Simulation summary

Q: What does r2SCAN give for Ti4InAlC2 in P-6m2?
A: The unit-cell parameter a is 3.094 Å, the lattice parameter c is 13.92 Å, the theoretical density is 5.138 g/cm3 and the average nearest-neighbour interatomic distance is 2.321 Å.

Q: What does r2SCAN give for Ac1 As4 K2 La1 Li4 in C2/m, No. 12 ((001) biaxial strain, ε = -0.5%)?
A: The unit-cell parameter a is 18.98 Å, the b-axis lattice constant is 4.469 Å, the lattice parameter c is 7.795 Å, the theoretical density is 4.238 g/cm3, the average nearest-neighbour interatomic distance is 2.815 Å and the minimum first-shell coordination distance d_min of La is 3.163 Å.

Q: What does r2SCAN give for B2 O6 Pt1 Sr1 in R-3, No. 148 (external pressure of 6 GPa)?
A: The unit-cell parameter a is 4.827 Å, the lattice parameter c is 16.39 Å, the theoretical density is 6.030 g/cm3, the average nearest-neighbour interatomic distance is 1.540 Å, the minimum first-shell coordination distance d_min of Sr is 2.453 Å and the maximum first-shell bond length around strontium is 2.453 Å.

Task: estimate the r2SCAN result for In2S3 in C2/m.
Answer: unit-cell parameter a 6.572 Å, b-axis lattice constant 11.39 Å, lattice parameter c 6.593 Å, theoretical density 4.662 g/cm3, average nearest-neighbour interatomic distance 2.579 Å and ∠(a, c) of the conventional cell 109.8 deg
As measured, In2S3 (I41/amd) has a density of 4.63 g/cm³.

Task: estimate the r2SCAN result for Fe5 Ga1 in C2/m, No. 12 (ε_[010] = +1.6%, uniaxial).
Answer: unit-cell parameter a 8.516 Å, b-axis lattice constant 4.141 Å, lattice parameter c 5.007 Å, theoretical density 8.014 g/cm3, average nearest-neighbour interatomic distance 2.463 Å and minimum first-shell coordination distance d_min of Fe 2.452 Å

Task: estimate the r2SCAN result for Si4 Ti3 Zr1 in Cm, No. 8 (ε_[100] = -2%, uniaxial).
Answer: unit-cell parameter a 7.039 Å, b-axis lattice constant 7.338 Å, lattice parameter c 5.087 Å, theoretical density 4.678 g/cm3, average nearest-neighbour interatomic distance 2.491 Å and minimum first-shell coordination distance d_min of Zr 2.619 Å

Task: estimate the r2SCAN result for AuCd-type MoPt.
Answer: unit-cell parameter a 4.476 Å, b-axis lattice constant 2.729 Å, lattice parameter c 4.954 Å, theoretical density 15.97 g/cm3 and average nearest-neighbour interatomic distance 2.729 Å
When MoPt (Pmma) is measured, a = 4.475, b = 2.729, c = 4.914 Å (on the paper's own axes). When MoPt (phase not stated) is measured, the density is 15.7 g/cm³ (approximate).

Q: What does r2SCAN give for Cd3 S4 Zn1 in P-43m, No. 215 (external pressure of 1.5 GPa)?
A: The unit-cell parameter a is 5.715 Å, the theoretical density is 4.723 g/cm3, the average nearest-neighbour interatomic distance is 2.407 Å, the minimum first-shell coordination distance d_min of Zn is 2.337 Å, the maximum first-shell bond length around zinc is 2.337 Å and the ΔV/V is -2.161 %.

Task: estimate the r2SCAN result for CsK2AgO2 in I4/mmm.
Answer: unit-cell parameter a 5.366 Å, lattice parameter c 9.934 Å, theoretical density 4.075 g/cm3 and average nearest-neighbour interatomic distance 2.405 Å

Task: estimate the r2SCAN result for GaAlN2 in Pmc21 (-2% biaxial strain in the (001) plane).
Answer: unit-cell parameter a 3.084 Å, b-axis lattice constant 5.333 Å, lattice parameter c 5.145 Å, theoretical density 4.894 g/cm3, average nearest-neighbour interatomic distance 1.879 Å and minimum first-shell coordination distance d_min of N 1.863 Å

Q: What does r2SCAN give for Ac1 Li2 Na1 P2 in P-3m1, No. 164?
A: The unit-cell parameter a is 4.407 Å, the lattice parameter c is 7.252 Å, the theoretical density is 4.437 g/cm3, the average nearest-neighbour interatomic distance is 2.745 Å, the minimum first-shell coordination distance d_min of P is 2.637 Å and the maximum first-shell bond length around phosphorus is 3.169 Å.

Task: estimate the r2SCAN result for Hf1 Mg1 Pd2 in Fm-3m, No. 225.
Answer: unit-cell parameter a 6.467 Å, theoretical density 10.21 g/cm3 and average nearest-neighbour interatomic distance 2.800 Å

Task: estimate the r2SCAN result for Ag1 Al1 S2 in P3m1, No. 156 ((0001) biaxial strain, ε = -3%).
Answer: unit-cell parameter a 3.411 Å, lattice parameter c 6.960 Å, theoretical density 4.710 g/cm3, average nearest-neighbour interatomic distance 2.384 Å, minimum first-shell coordination distance d_min of Ag 2.421 Å and maximum first-shell bond length around silver 2.704 Å
Measurements on unstrained Ag1 Al1 S2 (chalcopyrite, I-42d) find a density of 3.94 g/cm³. Measurements on unstrained Ag1 Al1 S2 (P3m1) find a = 3.5, c = 6.84 Å (diffraction).

Q: What does r2SCAN give for Cs1 H4 N2 Rb1 in Pm, No. 6 ((001) biaxial strain, ε = -1.5%)?
A: The unit-cell parameter a is 4.925 Å, the b-axis lattice constant is 4.037 Å, the lattice parameter c is 6.623 Å, the theoretical density is 3.191 g/cm3, the average nearest-neighbour interatomic distance is 1.508 Å and the minimum first-shell coordination distance d_min of H is 1.024 Å.

Q: What does r2SCAN give for Au2 Si5 Sr2 Zn1 in Amm2, No. 38 (ε_[100] = -0.5%, uniaxial)?
A: The unit-cell parameter a is 6.244 Å, the b-axis lattice constant is 6.201 Å, the lattice parameter c is 10.17 Å, the theoretical density is 6.538 g/cm3, the average nearest-neighbour interatomic distance is 2.676 Å and the minimum first-shell coordination distance d_min of Zn is 2.587 Å.

Task: estimate the r2SCAN+D3(BJ) result for Hf1 S2 in R-3m, No. 166.
Answer: unit-cell parameter a 3.633 Å, lattice parameter c 18.00 Å, theoretical density 5.877 g/cm3 and average nearest-neighbour interatomic distance 2.541 Å
In experiments on Hf1 S2 (hexagonal, P-3m1), the density is 6.03 g/cm³ (theoretical density).